r2SCAN+rVV10 gives Nd₂(OH)₆·3H₂O in Pmn2₁ a volume of 9 Å³ per atom.

DFT-r2SCAN predicts that La3Os2N6 in I4/mmm has a volume of 14 Å³ per atom.

DFT-r2SCAN gives Ti₃CuS₆ in R-3 a volume of 18 Å³ per atom.

optB86b-vdW predicts that P₃O₂I₇ in Pm has a volume of 37 Å³ per atom.

r2SCAN+rVV10 gives CaRbCs₂Cl₅ in Pmc2₁ a volume of 36 Å³ per atom.

DFT-r2SCAN gives U₄BC₃ in C2/m a volume of 14 Å³ per atom.

DFT-r2SCAN predicts that NaLiMo2S4 in P-1 has a volume of 17 Å³ per atom.

DFT-r2SCAN gives Na2ZnSe2 in Ibam a volume of 24 Å³ per atom.

r2SCAN+rVV10 gives CuZnS4 in P21/c a volume of 17 Å³ per atom.

DFT-HSE06 predicts that LiKF₂ in I-42d has a volume of 14 Å³ per atom.

optB86b-vdW gives matlockite-type barium fluoride iodide in P4/nmm a volume of 28 Å³ per atom. In experiments on BaIF (P4/nmm), the volume is 28.74 Å³/atom (diffraction).

DFT-r2SCAN predicts that LaKGeS₄ in P2₁ has a volume of 27 Å³ per atom.

DFT-r2SCAN gives NiY₄Sb₄ in Immm a volume of 27 Å³ per atom.

DFT-r2SCAN predicts that BaAu2Zn3 in Cmcm has a volume of 21 Å³ per atom.

HSEsol predicts that InY₂NaTe₄ in C2/m has a volume of 32 Å³ per atom.

DFT-r2SCAN gives KO2 in C2/c a volume of 19 Å³ per atom. In experiments on KO2 (I4/mmm), the volume is 18.16 Å³/atom (diffraction).

r2SCAN+U+rVV10 predicts that CdCl2-type nickelous chloride has a volume of 20 Å³ per atom. Experiment gives it a volume of 20.31 Å³/atom (diffraction).

DFT-r2SCAN predicts that B2 GaCo (no spin) has a volume of 12 Å³ per atom. In experiments on GaCo (Pm-3m), the volume is 11.98 Å³/atom (diffraction).

r2SCAN+U gives Fe₃Ni₂F₁₀ in C2/m a volume of 12 Å³ per atom.

r2SCAN+U gives Fe₂LuO₄ in P2/m a volume of 12 Å³ per atom. Experimentally, Fe2LuO4 (R-3m) has a volume of 12.34 Å³/atom (diffraction).

DFT-r2SCAN predicts that Al₄Cr₂Sc in I4/mmm has a volume of 16 Å³ per atom.

r2SCAN+D4 gives TaTeSe in P3m1 a volume of 25 Å³ per atom.

r2SCAN+U predicts that Fe₂GdLaO₆ in Pmc2₁ has a volume of 12 Å³ per atom.

DFT-r2SCAN gives GaMnCuS₃ in Cm a volume of 20 Å³ per atom.

DFT-r2SCAN gives CaBa₅Si₂O₁₀ in C2 a volume of 17 Å³ per atom.

r2SCAN+U predicts that GeVO₃ in R-3 has a volume of 10 Å³ per atom.

DFT-r2SCAN gives NaVO₃ (sodium vanadium trioxide) in P4mm a volume of 12 Å³ per atom. In the lab, NaVO3 (Cc) shows a volume of 13.74 Å³/atom (diffraction).

DFT-r2SCAN predicts that Mn₃FeO₈H in Pm has a volume of 9 Å³ per atom.

DFT-r2SCAN predicts that CrTiH₄ in P4/mmm (no spin) has a volume of 6 Å³ per atom.

DFT-r2SCAN gives Cu₃Ra₄TeO₁₂ in R-3m a volume of 14 Å³ per atom.

r2SCAN+U predicts that Na₃MnF₆ (trisodium hexafluoromanganate) in P-1 has a volume of 12 Å³ per atom. As measured, Na3MnF6 (P21/c) has a volume of 12.55 Å³/atom (diffraction).

r2SCAN+U predicts that LiGdTi2O6 in Pmc21 has a volume of 11 Å³ per atom.